cubic Y₂CoTiO₆ [Fm3̄m, #225], fixed La₂CoTiO₆ cell by PBEsol => total magnetic moment per atom 0.09 μ_B/atom
hexagonal SnGe [P6₃/mmc, #194] by LDA => volume per atom 22.8 Å3/atom
beta-V₂O₅ by PBE+D3(BJ) (remark: without LO-TO splitting) => highest-frequency Γ mode without LO–TO splitting 1068 1/cm [experimental value: highest zone-centre phonon = 1017 cm⁻¹ (powder, Raman spectroscopy)]
LiBiCl₄, 2D sheet by RPBE+D3 => electron affinity χ 4.51 eV